First-principles data

Compound	Space group	Case	Method	Remark	Highest optical phonon frequency at Γ [1/cm]	lab value
PbAuSb	F$\bar{4}$3m, cubic	-	hybrid DFT (HSE06)	without LO-TO splitting	84	-
Cu2GeSTe2	Imm2	-1.5% uniaxial strain along [001]	PET-OMat-S (machine-learned potential)	without LO-TO splitting	277	-
Fe$_2$Sr$_3$O$_5$	Immm, orthorhombic	at 6 GPa	DFT (PBEsol)	doubtful; without LO-TO splitting	623	-
CaPdAl6	P4/mmm	-1.6% biaxial strain in the (001) plane	hybrid DFT (HSE06)	without LO-TO splitting	408	-
In2GaSb3	I-4m2	-	DFT (PBEsol)	without LO-TO splitting	201	-
MgZnSi2Sb3P	P1	+1.6% uniaxial strain along [001]	hybrid DFT (HSE06)	without LO-TO splitting	432	-
PtMn$_2$Cr	P4/mmm, tetragonal	-	DFT (PBEsol)	doubtful; without LO-TO splitting	277	-
Sn$_2$NiOsNb$_2$	I$\bar{4}$2d, tetragonal	-	PET-OMat-S (machine-learned potential)	without LO-TO splitting	241	-
AlAg$_2$MgBa	Imm2, orthorhombic	-	DFT (PBEsol)	without LO-TO splitting	258	-
Mn$_2$Fr$_2$BrCl$_5$	Amm2, orthorhombic	-	DFT (PBEsol)	not the ground state; without LO-TO splitting	269	-
LaNiP	I41md	-	hybrid DFT (HSE06)	without LO-TO splitting	319	-
Mo2WSe6	Cm	at 1 GPa	GFN1-xTB (tight binding)	doubtful: it relaxed to a cell whose proportions differ from the given one's by over 8%; without LO-TO splitting	303	-
Sn$_3$As$_2$SeS$_5$	P1, triclinic	-1% biaxial strain in the (010) plane	PET-OMAD-S (machine-learned potential)	without LO-TO splitting	339	-
SrLi2SiTe4	#121	biaxially strained by +1.6% in the (001) plane	DFT (r2SCAN)	without LO-TO splitting	351	-
CuYSe$_2$	R$\bar{3}$m, rhombohedral	-	DFT (r2SCAN)	without LO-TO splitting	319	-
GaLaSe$_2$	P2$_1$, monoclinic	+1% biaxial strain in the (001) plane	DFT (PBEsol)	without LO-TO splitting	218	-
AgAu$_5$Si	P4/mmm, tetragonal	-	PET-OMAD-S (machine-learned potential)	without LO-TO splitting	289	-
ordered YSb$_{0.2}$P$_{0.8}$	Immm, orthorhombic	+6.75% shear strain between [010] and [001]	DFT (PBEsol)	without LO-TO splitting	301	-
Ga2AlNAs2	I-4m2	at 2.5 GPa	DFT (r2SCAN)	without LO-TO splitting	485	-
Hf3Ru2Co	P4/mmm	-	DFT (PBEsol)	without LO-TO splitting	207	-
AlCu$_6$Ge	P$\bar{6}$m2, hexagonal	-	DFT (PBEsol)	without LO-TO splitting	306	-
SrAg2PbS4	I-42m	-1.5% uniaxial strain along [100]	PET-MAD-S 1.6 (machine-learned potential)	without LO-TO splitting	325	-
chalcopyrite AlCuS$_2$	-	at 2 GPa	DFT (PBEsol)	without LO-TO splitting	449	AlCuS2 (I-42d) at ambient pressure: highest zone-centre phonon 446 cm⁻¹ (single crystal, 300 K, Raman scattering)
Al$_4$NP$_2$As	P$\bar{4}$m2, tetragonal	-	DFT (r2SCAN)	without LO-TO splitting	529	-
HfSnO4	C2/m	-	rVV10	without LO-TO splitting	588	-
Zn$_3$MgS$_2$Se$_2$	Cmm2, orthorhombic	-	DFT (r2SCAN)	without LO-TO splitting	353	-
AuZn5	P-62m	-1.5% biaxial strain in the (0001) plane, other dimensions held	DFT (r2SCAN)	without LO-TO splitting	214	-
SnCdZnMgSe$_4$	I$\bar{4}$, tetragonal	-	DFT-LDA	without LO-TO splitting	274	-
Ni2CuAl	I-4m2	-	DFT (PBEsol)	without LO-TO splitting	332	-
Zn$_2$BeMgTe$_4$	R3m, rhombohedral	-2.4% biaxial strain in the (10-10) plane	HISS	without LO-TO splitting	503	-
Fe$_2$RuIrSr$_2$Ge$_4$	C222, orthorhombic	-	DFT (r2SCAN)	doubtful; without LO-TO splitting	253	-
Au$_2$MgSrSi$_2$	P$\bar{3}$m1, trigonal	on the lattice of SrMgCu2Si2	PET-OMat-S (machine-learned potential)	without LO-TO splitting	341	-